DFT results

According to r2SCAN+rVV10, CuMnBa4Si6 in Fmm2 (remark: not the ground state) has a V/N of 26 Å^3/atom. At the r2SCAN meta-GGA level, Ta4CrC4 in I4/m shows a V/N of 12 Å^3/atom. According to HSE06 hybrid DFT, Sn3InAl2Ir4 in Pm has a V/N of 18 Å^3/atom. According to PET-MAD-S 1.6 (machine-learned potential), Ba3Ge4 in Immm has a V/N of 31 Å^3/atom. In experiments on Ba3Ge4 (Cmmm), the volume is 31.12 Å³/atom (diffraction). According to HSEsol, MoRe2Ti5 in Pmm2 has a V/N of 16 Å^3/atom. At the GGA-PBEsol level, Zn2MgSe2Te in Cm shows a V/N of 26 Å^3/atom. At the TPSS level, Au2CsP in Cmcm shows a V/N of 33 Å^3/atom. According to MACE-MPA-0+D3(BJ) (machine-learned potential), HgZn3Cd4Se4Te4 in Cm has a V/N of 30 Å^3/atom.